First-principles data

Sr2PdTl3 in No. 8, (20-1)-oriented surface | r2SCAN meta-GGA | surface energy σ: 0.50 J m⁻²
ZnFeSi2O6 in C2/c, (110) surface | HSE06, as a correction to r2SCAN+rVV10 (remark: about 0.8 eV less on a face of like energy) | IP (HSE06): 6.24 eV | HSE06 electron affinity of the most stable surface: 3.37 eV
cubic HfO2 in Fm-3m | HSE06 hybrid DFT | calculated E_gap: 5.41 eV; vs observed: HfO2 (P21/c): band gap = 5.9 eV
lithium calcium germanate in No. 121 | r2SCAN meta-GGA | self-trapped hole (STH) level above Ev: 2.09 eV | energy gain upon hole self-trapping: 0.672 eV
ilmenite-type MgGeO3 in R-3 | r2SCAN meta-GGA | mass per unit volume: 4.96 g cm⁻³ | energy above the lowest-energy combination of other phases: 9 meV per atom | cohesive energy per atom: 5.16 eV/atom; vs observed: density = 4.97 g/cm³ (ilmenite)
ordered BeSn0.0625Si0.9375As2 in No. 82 | r2SCANh | cell volume per atom: 19.0 Å^3/atom
LiAg7Cd4Ge4S16 in P1 | r2SCANh | calculated E_gap: 1.87 eV
Gd4C2I5 in No. 71, (011)-oriented surface | r2SCAN meta-GGA | E_vac − EF: 3.75 eV
Hf2Te3 in No. 148, (2-1-16)-oriented surface | r2SCAN meta-GGA | E_vac − EF: 3.90 eV
L-antimony(III) oxide fluoride | r2SCAN meta-GGA | heat of formation: -1.88 eV/atom
ZrCoP in No. 62 | the RPA on formation and cohesion (on r2SCAN's orbitals) | atomisation energy per atom within the random phase approximation (RPA): 5.68 eV/atom
Li13Sn5 in No. 164 | r2SCAN+rVV10 | mass per unit volume: 3.54 g cm⁻³ | energy above the lowest-energy combination of other phases: -2 meV per atom | cohesive energy per atom: 2.58 eV/atom | DOS at the Fermi level: 0.17 per eV per atom; vs observed: density = 3.46 g/cm³
Ca2Nd2FeNb3O14 in P2/c | r2SCAN meta-GGA (remark: 4f levels left out) | calculated minimum vertical gap between the valence and conduction bands: 1.94 eV
CuSi64 in R-3m | r2SCAN meta-GGA | G-modulus: 58 GPa | E-modulus: 146 GPa
BiRuSe in No. 14 | r2SCAN+rVV10, quasi-harmonic to first order | average linear CTE at room temperature (r2SCAN): 7.5 ppm/°C | linear thermal expansivity α averaged from 300 K to 1000 K using the r2SCAN meta-GGA: 7.9 ppm/°C | mode-averaged Grüneisen parameter at room temperature calculated with the r²SCAN functional: 1.47 | r2SCAN thermal pressure coefficient at room temperature: 2.73 MPa/K
Dy4Cu3Ga in No. 166, (01-18)-oriented surface | r2SCAN meta-GGA | surface energy σ: 1.17 J m⁻²
NiGe(BO3)2 in R-3, (10-14) surface | r2SCAN+U+rVV10 | ionization potential (IP): 7.40 eV
Y3Si4 in Immm | r2SCAN meta-GGA | Wulff-averaged surface energy: 1.102 J m⁻² | flatness of the equilibrium crystal shape: 1.14 | particle elongation (Gibbs–Wulff construction): 1.03 | sphericity of the Wulff shape: 0.93 | formation energy of a 5-nanometer particle: -0.617 eV/atom
AlHf3N2 in P63/mmc, face: (0 0 1) | r2SCAN meta-GGA | E_surf of the energetically most favourable (001) termination: 1.96 J m⁻² | (001) work function for the energetically most favorable termination: 4.01 eV
CoNi6Al in No. 225 | r2SCAN meta-GGA | mass per unit volume: 8.41 g cm⁻³ | energy above the lowest-energy combination of other phases: 19 meV per atom | cohesive energy per atom: 4.73 eV/atom | DOS at the Fermi level: 0.83 per eV per atom
hexagonal cobaltous oxide | r2SCAN+U | cell volume per atom: 11.9 Å^3/atom; vs observed: CoO (Fm-3m): volume = 9.68 Å³/atom (diffraction)
LiHoO2 in No. 14 | HSE06 hybrid DFT (remark: 4f levels left out) | calculated E_gap: 5.71 eV
La16Pd15AuSb32 in No. 121 | r2SCAN+rVV10 | bulk modulus B0: 71 GPa
Er3Zn7Ga4 in No. 12 | r2SCAN meta-GGA | bulk modulus B0: 90 GPa
Y2Ni2Al in No. 71 | r2SCAN meta-GGA | heat of formation: -0.52 eV/atom
PrLuO3 in No. 62 | the study of doping limits (r2SCAN, against HSE06's band edges) | n-type pinning energy below the CBM: 0.928 eV
Mg15PdS16 in No. 229, (211)-oriented surface | r2SCAN meta-GGA | surface energy σ: 1.10 J m⁻²
MoZn16Sn15Sb16As16 in No. 1 | r2SCAN+rVV10 | G-modulus: 30 GPa | E-modulus: 77 GPa
C6H12O8·H2O in No. 15 | r2SCAN+rVV10 | net spin moment: 0.00 μ_B/atom
TiAsTe in No. 71, (001)-oriented surface, slab: large | BEEF-vdW, on RPBE's structures | S adsorption energy (BEEF-vdW): -1.54 eV
Sr2CaTi3O9 in No. 123 | DD-RSH-CAM with spin-orbit coupling | calculated E_gap: 4.32 eV
KCuThS3 in No. 63 | HSE06 hybrid DFT | cell volume per atom: 25.4 Å^3/atom